Simulation summary

## thio-LISICON Li$_{4}$GeS$_{4}$
r2SCANh results
volume: 18.6 Å³/atom
experiment: volume 18.59 Å³/atom (diffraction)

## 1T-hafnium(IV) telluride
BLYP results
remark: it relaxed far from the starting structure
computed least direct gap: 0.72 eV

## Mg2GeSe4 (Pnma)
HSE06 results
computed band gap: 2.46 eV
experiment: band gap 2.02 eV (orthorhombic, single crystal)

## RuSe2 (Pa-3)
revPBE+D3 results
formation energy: -0.51 eV/atom
experiment: formation enthalpy -170.55 kJ/mol

## L21 Ni$_{2}$NbAl
PBEsol results
formation energy: -0.45 eV/atom

## Ce$_{3}$Ga$_{3}$Ge$_{2}$O$_{10}$S$_{3}$ (P$\bar{6}$2c)
PBE+D3 results
spin moment of Ce: 0.92 μB

## HoIr$_{2}$ (Fd$\bar{3}$m)
r2SCAN+rVV10 results
lattice constant a: 7.481 Å
experiment: a = 7.49 Å (diffraction)

## EuBiW2O9 (Pnma)
revPBE results
spin moment of Eu: 6.03 μB

## L21 Co$_{2}$MnGe
OFR2 results
spin moment of Co: 1.06 μB
spin moment of Mn: 2.97 μB
experiment: ordered moment 0.93 μB (for Co, XMCD), ordered moment 3.25 μB (for Mn, XMCD)

## LiMgPO4 (Pnma)
PBEsol results
formation energy: -2.62 eV/atom

## zircon-type terbium(III) phosphate
rVV10 results
remark: 4f levels left out
computed least direct gap: 5.60 eV

## pyrope garnet Mg$_{3}$Al$_{2}$Si$_{3}$O$_{12}$
PBE+D3 results
bulk modulus: 166 GPa
experiment: bulk modulus 171 GPa (pyrope, isothermal, XRD compression)

## Sr$_{4}$V$_{2}$O$_{4}$(Se$_{2}$O$_{5}$)(SeO$_{3}$)$_{4}$ (Fdd2)
r2SCAN0 results
lattice constant a: 12.082 Å
lattice constant b: 25.309 Å
lattice constant c: 12.829 Å
experiment: a = 12.158, b = 25.161 Å (single crystal, 296 K, single-crystal X-ray diffraction, on the paper's own axes)

## chalcopyrite copper indium selenide
MS2 results
formation energy: -0.37 eV/atom
experiment: formation enthalpy -200 kJ/mol

## tetragonal CeC2 (I4/mmm)
r2SCAN0 results
remark: in its own antiferromagnetic order
net magnetic moment: 0.00 μB/atom

## BaFeF$_{4}$ (Cmc2$_{1}$)
PBE+U results
remark: in its own antiferromagnetic order
net magnetic moment: 0.00 μB/atom